First-principles data

With PET-OMat-S+D3(BJ) (machine-learned potential), we obtain for CH7P7O4 (Pc) (+2% (100) biaxial strain) a cell volume per atom of 14.5 Å³/atom.
With r2SCAN, we obtain for Th4N2Bi2SO (C222) a theoretical direct gap Eg,dir of 0.507 eV.
With PBEsol, we obtain for Gd4GeAsSe2 (P2/m) a cell volume per atom of 24.5 Å³/atom.
With PBEsol, we obtain for Zn4Fe3Ru (P4/mmm) (remark: doubtful: the cell is unstable against strain in DFT) a C11 of 144.7 GPa, a C12 of 173.7 GPa, a C13 of 141.8 GPa, a C33 of 255.5 GPa and a C44 of 102.1 GPa.
With HSE06, we obtain for Ta6CP5 (Amm2) a near-Fermi-level density of states (DOS, window half-width ≈ 0.4 eV) of 0.189 states/eV per atom.
Calculations on ZnAg2SiSe2Te2 (C2) (-2% axial strain in the [100] direction) with PBEsol (remark: doubtful: the gap is so narrow that the bands may be inverted) yield a hole effective mass (harmonic mean over directions) of 0.520 m_e.
Calculations on Co4NiV3Si4 (Pm) with PET-OMat-S (machine-learned potential) yield a lowest zone-center optical phonon frequency (negative if imaginary) of 121.6 cm-1.
With rVV10, we obtain for NbW2MoSe8 (P3m1) a C33 of 56.75 GPa, a C44 of 12.19 GPa and a Poisson's ratio (Hill) of 0.254.
Calculations on Pt3Fe (P4/mmm) with r2SCAN yield a net spin moment of 0.00 Bohr magnetons per atom. Measurements on Fe0.25Pt0.75 (alloy, Fm-3m) find a saturation moment per atom of 0.94 μB (4.2 K, magnetization).
Calculations on Si2H2Cl4 (P2_1/c) (4 GPa) with rVV10 yield a theoretical electronic band gap of 4.12 eV.
Calculations on Sn2C3Si3 (Amm2) with AM05 yield a formation energy per atom of 0.73 eV/atom.
With HSE12, we obtain for MgLiP (P4/nmm) a cell volume per atom of 15.7 Å³/atom.
With PET-OMat-S (machine-learned potential), we obtain for TiFePb (P63/mmc) (remark: not the ground state) a lowest zone-center optical phonon frequency (negative if imaginary) of -61.14 cm-1.
With r2SCAN, we obtain for K2TlPO4 (Imm2) a median energy of optical transitions of 9.750 eV.
Calculations on Zn6AuCuIr4 (P2/m) with PBEsol yield a near-Fermi-level density of states (DOS, window half-width ≈ 0.4 eV) of 0.276 states/eV per atom and an energy relative to the C2/m ordering of -6.032 meV per atom.
With PET-OMat-S (machine-learned potential), we obtain for CaSiP2O8 (C2/c) (-2.4% axial strain in the [001] direction) a cell volume per atom of 11.3 Å³/atom.